First-principles data

Formula, Symmetry, Case, observed, Theory, Remark, Result
Ag₄VF₇, Cm, -, -, PBE+U, -, average volume per atom 19.1 Å^3/atom
tungstia, P1, -, WO3 (P21/c): volume = 13.22 Å³/atom (diffraction), MACE-MPA-0 (machine-learned potential), doubtful, average volume per atom 16.6 Å^3/atom
ZrGeO4, R-3m, +2.4% shear strain between [1-100] and [0001], -, GLLB-SC, -, theoretical minimum direct band gap 8.421 eV
Li₂Al₄PtNi, R3̄m, -, -, PET-OMat-S (machine-learned potential), -, E_f -0.65 eV atom⁻¹
ordered HgSe₀.₅Te₀.₅, P4̄m2, -, -, GGA-PBE, doubtful, Voigt–Reuss–Hill shear modulus 11.66 GPa; Hill-averaged Young's modulus 31.74 GPa; single-crystal elastic constant C11 58.98 GPa; single-crystal elastic constant C12 23.07 GPa; single-crystal elastic constant C13 33.16 GPa; single-crystal elastic constant C33 47.11 GPa
matlockite-type PbFI, -, -, -, GGA-PBEsol, -, electron effective mass 0.43 mₑ
InAgO, P4₂22, -, -, r2SCAN meta-GGA, -, mass density 6.485 g/cc; average nearest-neighbor distance 2.127 Å; a-axis length 7.077 Å; cell parameter along the c axis 4.882 Å; mean Ag-site bond distance (CN = 2) 2.063 Å
SrVBi₂, I4/mmm, (001) in-plane biaxial strain of -1.5%, -, r2SCAN meta-GGA, -, magnetization M 0.75 Bohr magnetons per atom
Ag6TeSe5, P3m1, -, -, GGA-PBE, -, a-axis length 4.433 Å; cell parameter along the c axis 19.00 Å; mass density 6.007 g/cc; average nearest-neighbor distance 2.567 Å; shortest bond length from Ag to its first coordination sphere 2.561 Å; first-shell Ag bond distance (max.) 2.755 Å
CaBGeN, P4/nmm, -, -, GGA-PBEsol, -, electronic DOS in a window of about ±0.2 eV centered on the Fermi energy 0.177 states/eV per atom
ordered Zr₀.₅Ti₀.₅Si₀.₇₅Ge₀.₂₅, Pm, "+2.4% equibiaxial strain in (100), other strain components zero", -, PW91, -, electronic DOS in a window of about ±0.2 eV centered on the Fermi energy 0.409 states/eV per atom
ZrTa₂N₃, I4/mmm, -, -, MS2, doubtful: it includes the strain energy of another functional's geometry, E_f -1.20 eV atom⁻¹
B1 caesium fluoride, -, -, band gap = 10.0 eV, PBE+SOC, -, theoretical band gap 5.42 eV
ordered Mg₀.₇₅Zn₀.₂₅Se, Pm3̄m, -, -, GGA-PBEsol, -, Voigt–Reuss–Hill shear modulus 42.54 GPa; Hill-averaged Young's modulus 105.9 GPa; single-crystal elastic constant C11 129.1 GPa; single-crystal elastic constant C12 38.90 GPa; single-crystal elastic constant C44 40.92 GPa
ordered Mg₀.₅Cd₀.₅Ge₀.₅Si₀.₅O₃, R3, -, -, GGA-PBEsol, -, E_f -2.18 eV atom⁻¹
ordered Hf₀.₅Zr₀.₅Cl₄, P2, "+2% equibiaxial strain in (100), other strain components zero", -, PBE+D3(BJ), -, average nearest-neighbor distance 2.390 Å; shortest bond length from Cl to its first coordination sphere 2.321 Å; first-shell Cl bond distance (max.) 2.681 Å
ordered Ge₀.₇₅Si₀.₂₅, R3̄m, (0001) in-plane biaxial strain of +0.5%, -, PET-MAD-S 1.6 (machine-learned potential), without LO-TO splitting, maximum zone-center phonon frequency (no LO-TO splitting) 463 cm^-1
Li₂AgSn, F4̄3m, at 5 GPa, -, RPBE, -, electronic DOS in a window of about ±0.2 eV centered on the Fermi energy 0.235 states/eV per atom; mean Fermi velocity ⟨vF⟩ 11.01 10⁵ m/s
PtPdSi₂, P2₁/m, (001) in-plane biaxial strain of -3%, -, GGA-PBE, -, theoretical band gap 0.00 eV
NbWSe₄, P6̄m2, -, -, r2SCAN meta-GGA, -, electronic DOS in a window of about ±0.2 eV centered on the Fermi energy 0.436 states/eV per atom
LiMg₂Zn, Fm3̄m, -, -, rSCAN, -, electronic DOS in a window of about ±0.2 eV centered on the Fermi energy 0.241 states/eV per atom; mean Fermi velocity ⟨vF⟩ 11.42 10⁵ m/s
BaAg₂SnS₄, I222, (001) in-plane biaxial strain of +1%, unstrained BaAg2SnS4 (I222): volume = 24.78 Å³/atom (diffraction), SevenNet-l3i5 (machine-learned potential), -, average volume per atom 26.4 Å^3/atom
ordered LaTa₀.₅Nb₀.₅N₂, P6̄m2, -, -, PET-OMat-S (machine-learned potential), -, lowest ω_opt(Γ) (< 0 if imaginary) 80.62 cm^-1
CdCoO₂, Pmc2₁, opposite spins on successive (001) layers, -, GGA-PBEsol, -, largest on-site spin moment 2.280 μB
Y₃Sc₂InN₆, P2/m, uniaxial strain ε = -1.5% along [100], -, GGA-PBEsol, -, average volume per atom 12.9 Å^3/atom
ordered Sb₂Te₀.₅Se₀.₅, P3̄m1, uniaxial strain ε = +2.25% along [0001], -, GGA-PBEsol, -, average volume per atom 29.0 Å^3/atom
L10 MnPd, P4/mmm, +4.5% shear strain between [100] and [001], -, GGA-PBE, -, magnetization M 0.00 Bohr magnetons per atom
ScNbH₂, Pmmm, "+2.4% strain along the [100] axis, no transverse cell relaxation", -, GGA-PBEsol, doubtful, mean Fermi velocity ⟨vF⟩ 3.090 10⁵ m/s
Sn3Si5, Cm, at 8 GPa, -, PET-OMat-S (machine-learned potential), -, average volume per atom 22.9 Å^3/atom
WSSe, R3m, -, -, optB88-vdW, -, average volume per atom 19.8 Å^3/atom
ordered Mg₀.₅Hg₀.₅Se₀.₅Te₀.₅, R3m, -, -, DFT-LDA, -, electron effective mass 0.04 mₑ
ZrSeTe, -, sheet, -, DFT-LDA, -, electronic DOS in a window of about ±0.2 eV centered on the Fermi energy 0.218 states/eV per atom